Calculated properties

TASK predicts that BiScSb2Se2Te4 (Pm) has a directionally averaged hole effective mass (harmonic mean) of 0.477 mₑ.
GGA-PBEsol gives aluminum hafnium zirconium carbide (Al4HfZrC5) (R3m) a density of states within about 0.4 eV of the Fermi energy of 0.157 states/eV per atom.
HSE06@PBE predicts that a (100)-oriented SnSiO4 surface (P-421m) (9.1 Å thin film) has a calculated energy band gap of 3.59 eV.
GGA-PBE predicts that the (10-10) surface plane of cobalt nickel silicide (Co2NiSi6) (P-3m1) (9.8 Å thin film) has a work function φ of 4.93 eV.
LDA gives a (110)-oriented c-BN surface (10.3 Å thin film) an electron affinity (EA) of 4.60 eV. Measurements on BN (cubic, F-43m) find an electron affinity of -0.3 eV.
r²SCAN gives a neutral Li-on-Al antisite in LiAlSi (P4/nmm) (24-atom cell) an average outward relaxation of the first-neighbor shell around the defect of -0.034 angstrom and a displacement d_max of the most displaced host atom of 0.145 angstrom.
GGA-PBEsol predicts that HfTa3C4 (R-3m) (under +3% of biaxial strain in the (111) plane) has a density of states within about 0.4 eV of the Fermi energy of 0.323 states/eV per atom.
PBE+D3(BJ) gives a sheet of Zn2NCl (R3m) (1 layer) (remark: doubtful) an electron affinity (EA) of 3.54 eV.
GGA-PBE gives a two-dimensional crystal of WSSe (remark: doubtful) an ionization energy of 5.76 eV.
vdW-DF-cx gives the (001) surface plane of barium nickel sulfide (BaNiS2) (P4/nmm) (8.8 Å thin film) (remark: doubtful: it includes the strain energy of another functional's geometry) a surface energy σ of 0.42 J/m².
PW91 gives SnPbSi6C4Ge4 (Pm) (remark: doubtful: it includes the strain energy of another functional's geometry) an E_mix (ref. SnSi3C2Ge2 and PbSi3C2Ge2, both Pm) of 42.38 meV atom⁻¹.
GGA-PBE predicts that a (11-20)-oriented intermetallic PdNi surface (R-3m) (6.7 Å thin film) has a surface energy σ of 1.68 J/m².
HSE06@PBE predicts that a (010)-oriented Ge2N2O surface (Cmc21) (5.8 Å thin film) has an electron affinity (EA) of 4.65 eV.
SevenNet-l3i5+D3(BJ) (machine-learned potential) predicts that Bi2SSeTe (R3m) has an average volume per atom of 28.8 Å3/atom.
GGA-PBEsol gives a thin (001)-oriented layer of intermetallic AuSn4 (about 10 Å thick, with palladium in place of the outermost tin) a work function φ of 4.56 eV.
MACE-MPA-0 (machine-learned potential) gives CrB-type CaSi a ΔEf of -0.55 eV atom⁻¹. Experiment gives CaSi (Cmcm) a formation enthalpy of -99.2 kJ/mol (give or take 0.023, at 298 K, from vapour pressures by Knudsen effusion).
PBEsol+D3(BJ) predicts that a (11-20)-oriented In2CTe surface (R3m) (7.9 Å thin film) (remark: doubtful: it includes the strain energy of another functional's geometry) has a surface energy σ of 0.83 J/m².
r²SCAN predicts that the neutral magnesium vacancy (V_Mg) (site 2 of 5) in magnesium zinc oxide (Mg5ZnO6) (Amm2) (48-atom supercell) (remark: doubtful: the moment doesn't fit the electron count, so bands are partly filled on this k-mesh) has a net spin magnetization integrated over the cell of 1.101 μ_B and a maximum local spin moment of 0.202 μ_B.
GGA-PBEsol gives Sn4Si7Ge (Cm) an E_mix (ref. SnSi2 and SnGe2, both Cm) of 3.485 meV atom⁻¹.
PET-OMat-S (machine-learned potential) predicts that intermetallic IrPd3 (Pm-3m) has a bulk modulus B0 of 191 GPa.
r²SCAN gives a lead atom occupying a zirconium lattice site (Pb_Zr) (3-fold site) in zirconium molybdenum nitride (ZrMoN2) (P-6) (x_Pb = 11.1%) a lattice constant a of 5.302 angstrom, a unit-cell parameter c of 5.831 angstrom, a mean distance between the dopant and its 3 nearest neighbours of 2.357 angstrom and a ΔV_atom/V_atom of 1.442 %.
LDA gives a two-dimensional crystal of 6R-PbI2 (3-layer) a cleaving energy of 0.12 J/m².
GGA-PBEsol gives a nitrogen atom occupying an oxygen lattice site (N_O) (3-fold site) in monoclinic ZrO2 (1/16 substitution) a calculated largest energy gap near the Fermi level of 2.364 eV and a calculated energy separation between the highest filled and lowest empty states of 0.461 eV. Experimentally, undoped ZrO2 (P21/c) has a band gap of 5.5 eV.
GGA-PBE gives a silver atom occupying a cadmium lattice site (Ag_Cd) in cadmium zinc sulfide (CdZnS2) (P-4m2) (1/8 substitution) a substitutional energy of 1.87 eV.
GGA-PBE predicts that a two-dimensional crystal of manganese titanium iodide (MnTiI6) (R3) (1L) has a maximum local spin moment of 4.682 μ_B.
rSCAN predicts that the (100) surface of InAl2PAs2 (Imm2) (4.1 Å film) has an electron affinity (EA) of 3.68 eV.
rev-vdW-DF2 gives PdNb2S3Se3 (Cm) an average volume per atom of 20.5 Å3/atom.
optB88-vdW predicts that a two-dimensional crystal of hafnium vanadium selenide (Hf3VSe8) (remark: doubtful) has a work function φ of 5.46 eV.
GGA-PBE gives the (001) surface of Ti3CN2 (Immm) (4.5 Å film) a density of states within about 0.2 eV of the Fermi energy of 0.330 states/eV per atom.
r²SCAN predicts that a (010)-oriented orthorhombic CdP2 surface (5.5 Å thin film) has an electron affinity (EA) of 3.41 eV.
r²SCAN gives the (010) surface plane of indium gallium antimonide (InGa2Sb3) (Cm) (6.7 Å thin film) an average nearest-neighbour interatomic distance of 2.685 angstrom, a height difference between the highest and lowest nuclei in the film of 5.126 angstrom and a shortest interatomic distance d_min of 2.651 angstrom.
GGA-PBE predicts that rocksalt ZnO (Fm-3m) has a mean clamped-ion dielectric constant of 5.549, a zero-frequency electronic refractive index (directional average) of 2.356 and a signed birefringence (nε − nω) of 0.000. In the lab, ZnO (wurtzite, P63mc) shows an electronic permittivity of 3.7 (298 K) and a refractive index of 2 (300 K). In the lab, ZnO (zincite, P63mc) shows a size of the birefringence of 0.016 (at 589 nm, natural crystal, 99.63% ZnO).